First-principles data

| compound | symmetry | system | method | remark | result | expt. |
|---|---|---|---|---|---|---|
| hexagonal PdLaP | P6_3/mmc, hexagonal | - | r2SCAN meta-GGA | doubtful | electronic density of states near the Fermi level (within about 0.4 eV) 0.300 states/eV per atom | - |
| triclinic NbSe2Cl2 | P-1, triclinic | freestanding sheet, 1-layer-thick film | rVV10 | - | E_vac − E_CBM 4.3 eV | - |
| monoclinic SrAsH (110) | P2_1/m, monoclinic | 12.6 Å thick | HSE06 hybrid DFT | - | E_vac − E_CBM 2.5 eV | - |
| monoclinic BiBO3 (bismuth orthoborate) | P2_1/c, monoclinic | (001)-oriented surface, 7.9 Å thick | r2SCAN+D3(BJ) | - | E_vac − E_CBM 2.2 eV | - |
| Ge2Si7C | R3m | neutral Si vacancy (site 5 of 7), 30-atom cell | DFT (PBEsol) | - | electronic density of states near the Fermi level (within about 0.4 eV) 0.259 states/eV per atom | - |
| hexagonal Ni6LaGe4 | P-6m2, hexagonal | germanium-site zinc (Zn_Ge) (9-fold site), 1-in-12 replacement | DFT (PBEsol) | - | electronic density of states near the Fermi level (within about 0.4 eV) 0.586 states/eV per atom | - |
| orthorhombic In5TaTi6 | Cmmm, orthorhombic | - | OFR2 | - | electronic density of states near the Fermi level (within about 0.4 eV) 0.924 states/eV per atom | - |
| hexagonal Y2Mg6Ca (10-10) | P6/mmm, hexagonal | 15.6 Å thick | MACE-MPA-0 (machine-learned potential) | - | surface energy σ 0.7 J/m² | - |
| orthorhombic HfC2 | Cmmm, orthorhombic | - | DFT (PBEsol) | - | V/N 10 A^3/atom | - |
| Mg4ZnSe5 | I-4m2 | (100) surface, 6.2 Å film | DFT (PBEsol) | - | E_vac − E_CBM 3.6 eV | - |
| hexagonal Sn4Rh6La | P-6m2, hexagonal | tin-site indium (In_Sn) (9-fold site), 1-in-12 replacement | MS-B86bl | doubtful: it includes the strain energy of another functional's geometry | energy of substitution 1.1 eV | - |
| cubic AlCoMn2 | F-43m, cubic | aluminum-site antimony (Sb_Al), 1-in-8 replacement | AM05 | doubtful: the moment doesn't fit the electron count, so bands are partly filled on this k-mesh | M_tot per cell 55.85 Bohr magnetons; maximum site-projected spin moment 3.173 Bohr magnetons | - |
| FeCo4Ga5 | P4/mmm | (110) surface, 8.0 Å film | HSE06 hybrid DFT | - | electronic density of states near the Fermi level (within about 0.2 eV) 0.216 states/eV per atom; spin polarization ratio near the Fermi energy 1.35 %; maximum site-projected spin moment 2.983 Bohr magnetons | - |
| tetragonal Cu2AgPd3 | P4/mmm, tetragonal | neutral antisite copper on the palladium sublattice (Cu_Pd) (8-fold site), 24 atoms/cell | r2SCAN meta-GGA | - | average outward displacement of the defect's nearest neighbors -0.060 angstrom; greatest distance moved by any host atom 0.060 angstrom | - |
| monoclinic AlGa2BAs4 (010) | Cm, monoclinic | 3.8 Å thick | DFT-LDA | - | VBM depth below vacuum 5.5 eV | - |
| tetragonal Al4RhSrSi2 | P4/mmm, tetragonal | - | r2SCAN meta-GGA | - | unit cell dimension a 4.202 angstrom; lattice parameter c 8.318 angstrom | - |
| monoclinic AlGa2As2Sb | Pm, monoclinic | neutral vacant arsenic site (Vac_As) (site 2 of 4), 24-atom supercell, referenced to the pure elements | r2SCAN meta-GGA | - | defect formation energy 3.9 eV | - |
| rhombohedral TiZr4Hf3N8 | R-3m, rhombohedral | nitrogen-site carbon (C_N) (next to 3 Hf and 3 Zr), 1-in-16 replacement | HSE06 hybrid DFT | - | electronic density of states near the Fermi level (within about 0.4 eV) 0.279 states/eV per atom | - |
| trigonal Al3PdZr3Ge2 | P31m, trigonal | germanium-site silicon (Si_Ge), 1-in-6 replacement | r2SCAN meta-GGA | - | energy of substitution -0.2 eV | - |
| orthorhombic UO3 (uranyl oxide) | P2_12_12_1, orthorhombic | (100)-oriented surface, 13.0 Å thick | HLE16 | - | VBM depth below vacuum 8.9 eV | - |
| monoclinic ThLi2K2S4 (010) | C2/m, monoclinic | 8.2 Å thick | HSE06 hybrid DFT | - | VBM depth below vacuum 5.0 eV | - |
| orthorhombic CoIr3Ni3Ru5 | Imm2, orthorhombic | - | PET-OMat-S (machine-learned potential) | - | GH 129.1 GPa; VRH-averaged elastic modulus E 331.9 GPa; highest Γ-point phonon frequency of the simulation cell 241.4 cm-1; formation energy referenced to the Immm phases of Ru5Ir6Co and Ru5Ni6Co -4.972 meV atom⁻¹; Hill-averaged Poisson ratio 0.286; longitudinal acoustic velocity (polycrystalline average) 5.551 km/s | - |
| tetragonal Cu4La4O4SSe3 | P4mm, tetragonal | neutral vacant oxygen site (Vac_O), 32-atom supercell, referenced to the pure elements | r2SCAN meta-GGA | - | defect formation energy 6.6 eV | - |
| cubic PtRh3 | Pm-3m, cubic | rhodium-site gold (Au_Rh), 1-in-24 replacement | r2SCAN meta-GGA | - | unit cell dimension a 3.846 angstrom; mean dopant–neighbour distance over the 12 closest atoms 2.761 angstrom; relative variation of the volume per atom 0.831 % | - |
| Cs4HF2Br | Pmmm | - | DFT (PBEsol) | - | formation energy -1.8 eV per atom | - |
| tysonite-type bismuth fluoride (0001) | - | 7.2 Å thick | PBEsol+D3 | - | E_vac − E_CBM 3.6 eV | - |
| monoclinic GaIn4ScN6 | Cm, monoclinic | nitrogen-site oxygen (O_N) (site 5 of 6), 1-in-18 replacement | r2SCAN meta-GGA | - | unit cell dimension a 12.75 angstrom; cell length b 3.489 angstrom; lattice parameter c 8.241 angstrom; mean dopant–neighbour distance over the 4 closest atoms 2.185 angstrom; relative variation of the volume per atom 0.864 % | - |
| B5N4P | Imm2 | neutral B vacancy (next to 2 N and 2 P), 70-atom cell, from the pure elements | r2SCAN+rVV10 | doubtful: the cell isn't fully relaxed | defect formation energy -0.8 eV | - |
| chalcopyrite AgAlSe2 | I-42d | C substituting for Se, 1 in 16 | WC | doubtful: it includes the strain energy of another functional's geometry | energy of substitution 4.1 eV | - |
| NbS3-I | P-1 | sheet, 1 layer | HSE06+D3 | - | calculated Eg 1.3 eV | bulk NbS3 (P-1): band gap 1.0 eV (photoconduction edge) |
| Sr2Zn3InAl4 | C222 | Li substituting for Zn (4-fold site), 1 in 9 | r2SCAN meta-GGA | - | unit cell dimension a 6.195 angstrom; cell length b 6.206 angstrom; lattice parameter c 11.31 angstrom; mean dopant–neighbour distance over the 4 closest atoms 2.827 angstrom; relative variation of the volume per atom 0.842 % | - |
| Rh2PdSi2 | P4/mbm | (100) surface, 13.8 Å film | HISS | - | electronic density of states near the Fermi level (within about 0.2 eV) 0.347 states/eV per atom | - |